a LiMg2Pt(110) slab (No. 225) (9.0 Å film) was studied in PBE, where its work function equals 3.8 eV. An O_N center (site 4 of 4) in α-Si3N4 (No. 159) (1 in 16) was studied in MS2 (remark: doubtful: it includes the strain energy of another functional's geometry), where its substitution energy equals 1.6 eV. Within r2SCAN+D3(BJ), SnGeBi4Te8 (No. 8) is found to have a volume of 33 Å³/atom. GeC3 (No. 115) was studied in PBE, where its volume equals 9 Å³/atom. The (110) surface of sphalerite (ZnS) (11.6 Å film) was studied in LDA, where its ionization potential equals 6.2 eV. Experiment gives it an ionisation energy of 7.5 eV ((110) face, photoemission). ZrOTe (No. 198) was studied in MACE-MPA-0 (machine-learned potential), where its bulk modulus equals 130 GPa. Within PBE, CsRbPtCl6 (No. 216) is found to have a lattice constant a of 10.40 Å, a density of 3.694 g/cm³, a mean distance to the nearest neighbour of 2.646 Å and a shortest distance between two atoms of 2.349 Å. a TiTaAl4(010) slab (No. 38) (3.9 Å film) was studied in r²SCAN, where its work function equals 4.2 eV. Within r²SCAN, a Zn_Ga center (site 2 of 2) in GaAlAs2 (No. 8) (1 in 9) is found to have a lattice constant a of 6.953 Å, a lattice constant b of 12.01 Å, a lattice constant c of 6.963 Å, a mean distance from the doped site to its 4 nearest neighbours of 2.444 Å and a change in volume per atom of -0.121 %. Within PBEsol, a Br_Cl[0] center in Na6O2BrCl (No. 225) (40-atom cell, from the pure elements) is found to have a formation energy of 0.2 eV. Within r2SCAN+rVV10, Hf4ZrSe10 (No. 12) (remark: doubtful) is found to have an electron effective mass of 0.51 m_e. The (001) surface of TaNb2C3 (I4/mmm) (13.4 Å film) was studied in LDA, where its work function equals 3.9 eV. Within PBEsol, a sheet of MoW3S8 (R3m) (2 layers) (remark: doubtful) is found to have an ionization potential of 5.3 eV. Within PET-OMat-S (machine-learned potential), GeHf2SnSi2N8 (No. 6) is found to have a highest zone-centre vibration of the computed cell of 932.8 cm⁻¹ and an energy of mixing from GeSn3Si2N8 and GeHf3Si2N8 in the Pm structure of -2.753 meV/atom. Within PBE+D3(BJ), Al5InP5As (No. 146) is found to have a calculated band gap of 1.9 eV. a LaRhSi3(100) slab (No. 107) (6.4 Å film) was studied in PBE, where its work function equals 4.0 eV.